Computed values

Boltzmann equation in PET-MAD, on a structure that the potential relaxed and DFT didn't gives HfSiO$_4$ (I4$_1$/amd, tetragonal) (temperature: 300) a Tr(κ$_L$)/3 at room temperature (BTE, ML interatomic potential) of 21.48 W/mK, a phonon thermal conductivity in the direction of highest conductivity at room temperature from Boltzmann transport calculations with an ML potential of 26.93 W/mK, a lattice contribution to the thermal conductivity at room temperature, minimized over direction (Boltzmann equation, ML interatomic potential) of 18.76 W/mK, a MLIP-based Boltzmann-transport lattice thermal conductivity anisotropy (highest/lowest direction) at room temperature of 1.44, an isotopically pure mean κ$_L$ at room temperature (MLIP, BTE) of 21.65 W/mK and an average fractional linewidth Γ/ω at room temperature from the phonon BTE with an ML potential of 0.95 %. In the lab, it shows a thermal conductivity of 11 W/(m K) (polycrystal, 295 K).